| compound | symmetry | system | method | remark | result | observed |
|---|---|---|---|---|---|---|
| Hg2Zn6S7Se | P3m1 | - | HSE | - | calculated minimum vertical band gap 1.823 eV; hole effective mass (harmonic mean over directions) 0.573 m_0 | - |
| V5Pd | P4/mmm | +0.8% biaxial strain in the (001) plane | MEAM (force field) | - | strain energy per atom 1.393 meV atom⁻¹; direction-averaged in-plane stress σip (positive for tension) 1.943 GPa | - |
| C18H22P2O4 | P-1 | - | HSE06+D3 | - | crystal density 1.310 g/cm^3; average nearest-neighbor distance 1.131 Å; unit-cell edge length a 7.062 Å; lattice constant b 7.526 Å; unit cell dimension c 9.807 Å; mean bond length between the P site and its 2 nearest neighbours 1.715 Å | - |
| MnPtNi2 | P4/mmm | on the lattice of MnPtPd2 | GGA-PBEsol | doubtful | spin-orbit-induced magnetic anisotropy energy (positive for an easy axis) 0.210 meV atom⁻¹; E_MCA/V (easy axis positive) 2.355 MJ/m³ | - |
| Ag2AuGaF6 | C2/m | - | HSE | - | calculated band-gap energy 2.58 eV | - |
| AgGaSeTe | R3m | - | rVV10 | - | formation energy per atom 0.01 eV/atom | - |
| Sr3Ag2Zn2P4 | P-3m1 | - | optPBE-vdW | - | calculated band-gap energy 0.00 eV | - |
| IrPdNi5 | Imm2 | - | PET-OMat-S (machine-learned potential) | - | softest optical mode frequency at q = 0 (negative if unstable) 75.38 cm-1 | - |
| CS14 | R-3m | at 2 GPa | optB88-vdW | - | atomic volume 22.8 Å³ per atom | CS14 (R-3m) at ambient pressure: volume 25.30 Å³/atom (diffraction) |
| ZrSn3S5Te3 | P3m1 | - | HSE06+D3(BJ) | doubtful: it includes the strain energy of another functional's geometry | formation energy per atom -0.62 eV/atom | - |
| Tl2SnCl6 | Fm-3m | - | GGA-PBEsol | - | calculated band-gap energy 2.29 eV | - |
| CsRb2MnO4 | I-42m | at 0.5 GPa | HSE | - | total magnetic moment per atom 0.25 Bohr magnetons per atom | - |
| Ti3Nb2V2 | C2/m | - | GGA-PBEsol | - | softest optical mode frequency at q = 0 (negative if unstable) 74.32 cm-1 | - |
| Na2ZnSiSe4 | I-4 | - | r²SCAN | - | conduction-band effective mass 0.25 m_0 | - |
| Sn2Pb2SeTe3 | Cmmm | at 3 GPa | MACE-MPA-0 (machine-learned potential) | - | atomic volume 30.8 Å³ per atom | - |
| hcp Cu | - | +4.5% biaxial strain in the (0001) plane | sX-LDA | - | electronic DOS in a window of about ±0.2 eV centered on the Fermi energy 0.211 states/eV per atom; avg. Fermi velocity vF 15.14 10⁵ m/s | - |
| tetragonal YSi2 | - | - | HSE | - | electronic DOS in a window of about ±0.4 eV centered on the Fermi energy 0.354 states/eV per atom | - |
| MgCu3S3Te | P3m1 | - | LDA | doubtful: it includes the strain energy of another functional's geometry | formation energy per atom -0.37 eV/atom | - |
| FrAuCu2S2 | C2/m | - | r²SCAN | - | atomic volume 29.2 Å³ per atom | - |
| Cd3Pb2Se3TeS | Cm | - | r²SCAN | - | conduction-band effective mass 0.51 m_0 | - |
| Cd2PtO4 | Cmmm | - | GGA-PBEsol | doubtful | unit-cell edge length a 6.724 Å | - |
| BeMg2SeTe2 | Imm2 | +2.4% biaxial strain in the (010) plane | HSEsol | - | calculated band-gap energy 2.57 eV | - |
| MgAu5Sn | P4/mmm | - | PET-OMat-S (machine-learned potential) | without LO-TO splitting | highest optical phonon frequency at Γ 207 cm-1 | - |
| Ti4MnPd3 | P4/mmm | - | BEEF-vdW | - | electronic DOS in a window of about ±0.2 eV centered on the Fermi energy 1.130 states/eV per atom | - |
| wolframite-type MnMoO4 | - | -0.75% biaxial strain in the (001) plane | HSE | - | maximum local spin moment 4.498 Bohr magnetons | - |
| Pb4Mg2Se5Te | P-3m1 | - | HSE | - | softest optical mode frequency at q = 0 (negative if unstable) 29.05 cm-1 | - |
| FePt2Mn | Pmmm | - | GGA-PBEsol | not the ground state | total magnetic moment per atom 1.75 Bohr magnetons per atom | - |
| MgLa2O4 | Cmce | on the lattice of MgIn2O4 | HSE | - | calculated band-gap energy 4.46 eV | - |
| Ti3Mo5 | P4/mmm | on the lattice of Ti3Co5 | GGA-PBEsol | - | single-crystal elastic constant C33 735.6 GPa; single-crystal elastic constant C44 67.43 GPa; VRH Poisson's ratio 0.392; polycrystalline longitudinal sound velocity 7.563 km/s; polycrystalline shear wave velocity 3.185 km/s; Debye temperature from elastic constants 466.8 K | - |
| Ca2HfGeO6 | I4/m | - | LDA | - | calculated band-gap energy 4.46 eV | - |
| Sr2Ni2SnSi3 | Cm | +1.5% uniaxial strain along [100] | optB86b-vdW | - | electronic DOS in a window of about ±0.4 eV centered on the Fermi energy 0.467 states/eV per atom | - |
| Co7Rh | Imm2 | - | GGA-PBEsol | - | spin polarization ratio near the Fermi energy -40.86 %; maximum local spin moment 1.727 Bohr magnetons | - |